{"formula": "SrCl₂F₈", "sg": "No. 97", "xc": "the RPA on formation and cohesion (on r2SCAN's orbitals)", "cohesive energy by the RPA [eV per atom]": 2.33, "formation energy by the RPA [eV per atom]": -1.45}
{"formula": "Sc₅O₇(2-11) surface", "sg": "No. 2", "xc": "r²SCAN", "surface energy [J/m²]": 0.90}
{"formula": "Mn9Fe4Ga11", "sg": "Cmmm", "case": "(110) surface", "xc": "r²SCAN", "surface energy [J/m²]": 1.32}
{"formula": "Mn₅Fe₃(110) surface", "sg": "No. 65", "xc": "r²SCAN", "surface energy [J/m²]": 1.92}
{"formula": "L10 FePd", "sg": "P4/mmm", "case": "(201) surface", "xc": "r²SCAN", "work function [eV]": 4.36}
{"formula": "CrTi₂O₅", "sg": "No. 2", "xc": "a test of r2SCAN+U's magnetic order (no splitting calculated)", "remark": "not an altermagnet", "mean altermagnetic splitting in HSE06 [eV]": 0.000}
{"formula": "Sr2GaTaO6", "sg": "I4/m", "xc": "r²SCAN", "volume [Å³ per atom]": 12.3, "measured": "volume 12.27 Å³/atom (298 K, diffraction)"}
{"formula": "LuRuGe", "sg": "P-62m", "case": "(11-21) surface", "xc": "r²SCAN", "surface energy [J/m²]": 1.74}
{"formula": "Ra₃SrN₂F₂", "sg": "No. 8", "xc": "r²SCAN", "density [g/cm³]": 7.32, "energy above competing phases [meV/atom]": 28, "cohesive energy [eV/atom]": 4.02}
{"formula": "rhombohedral Bi₂Te₃", "case": "spin-paired calculation", "xc": "r2SCAN+rVV10", "volume [Å³ per atom]": 35.2, "measured": "Bi2Te3 (R-3m): volume 33.95 Å³/atom (diffraction)"}
{"formula": "PbTiO₃", "sg": "No. 148", "xc": "HSE06+D3", "theoretical band gap [eV]": 2.99}
{"formula": "TiNb₃O₆", "sg": "No. 148", "xc": "r²SCAN", "density [g/cm³]": 5.37, "energy above competing phases [meV/atom]": -53, "cohesive energy [eV/atom]": 6.87}
{"formula": "Sr2FeAlO6", "sg": "Fm-3m", "xc": "r2SCAN+U, by a search for non-collinear orders", "net moment with spins free to turn [μB per formula unit]": 0.00}
{"formula": "lithium niobite (LiNbO₂)", "xc": "the RPA on formation and cohesion (on r2SCAN's orbitals)", "cohesive energy by the RPA [eV per atom]": 5.90, "formation energy by the RPA [eV per atom]": -2.572}
{"formula": "Ba₂SiTe₄", "sg": "No. 11", "xc": "r²SCAN", "bulk modulus [GPa]": 23}
{"formula": "TiCr₂Ni₉(100) surface", "sg": "No. 123", "xc": "PBEsol", "surface energy [J/m²]": 2.73}
{"formula": "Ag₂ZnSiTe₄", "sg": "No. 82", "xc": "r²SCAN", "volume [Å³ per atom]": 29.9}
{"formula": "K₃Co₂F₇", "sg": "No. 139", "xc": "r²SCAN", "magnetic moment [μB per atom]": 0.00}
{"formula": "CuMg₂InSe₄", "sg": "No. 8", "xc": "r²SCAN", "shear modulus [GPa]": 19, "Young's modulus [GPa]": 51}
{"formula": "NdCr₄Al₈", "sg": "No. 139", "xc": "r²SCAN", "bulk modulus [GPa]": 96}
{"formula": "Zr4Ir", "sg": "I4/m", "case": "(210) surface", "xc": "r²SCAN", "work function [eV]": 3.97}
{"formula": "Ti₅Tc₄Cu", "sg": "No. 123", "xc": "r²SCAN", "density [g/cm³]": 7.83, "energy above competing phases [meV/atom]": 17, "cohesive energy [eV/atom]": 5.71, "states at Fermi level [per eV per atom]": 0.83}
{"formula": "Fe₂(SeO₃)₃", "sg": "No. 176", "xc": "HSE06", "magnetic moment [μB per atom]": 0.00}
{"formula": "SrCuF₄", "sg": "No. 140", "xc": "HSE06", "theoretical band gap [eV]": 5.56}
{"formula": "Th4Ni2C5", "sg": "Pmmm", "xc": "the RPA on the volume (on r2SCAN's orbitals)", "volume by the RPA [Å³ per atom]": 15.86}
{"formula": "YAlS3", "sg": "Ama2", "xc": "r2SCAN+rVV10", "density [g/cm³]": 2.78, "energy above competing phases [meV/atom]": 65, "cohesive energy [eV/atom]": 5.26}
{"formula": "Fe₃NiP₂", "sg": "No. 26", "xc": "r2SCAN+DMFT at 600 K with a fixed double counting, paramagnetic", "paramagnet's gap by DMFT [eV]": 0.0, "largest instantaneous local moment along one axis by DMFT [μB]": 1.97, "paramagnet's largest lasting local moment along one axis by DMFT [μB]": 1.08}
{"formula": "CsLiY2S4", "sg": "Cmcm", "xc": "r2SCAN+rVV10", "theoretical band gap [eV]": 2.29}
{"formula": "Mn₃GeC", "sg": "No. 221", "xc": "r²SCAN", "magnetic moment [μB per atom]": 0.00}
{"formula": "La2Au2Cd", "sg": "P4/mbm", "case": "(210) surface", "xc": "r²SCAN", "surface energy [J/m²]": 0.97}
{"formula": "ScVO₃", "sg": "No. 73", "case": "double counting: fixed, bands: r2scan, kelvin: 600", "xc": "r2SCAN+DMFT at 600 K with a fixed double counting, paramagnetic", "paramagnet's largest lasting local moment along one axis by DMFT [μB]": 1.96, "largest instantaneous local moment along one axis by DMFT [μB]": 2.16}
{"formula": "MnPtAl(10-13) surface", "sg": "No. 194", "xc": "r²SCAN", "surface energy [J/m²]": 1.55}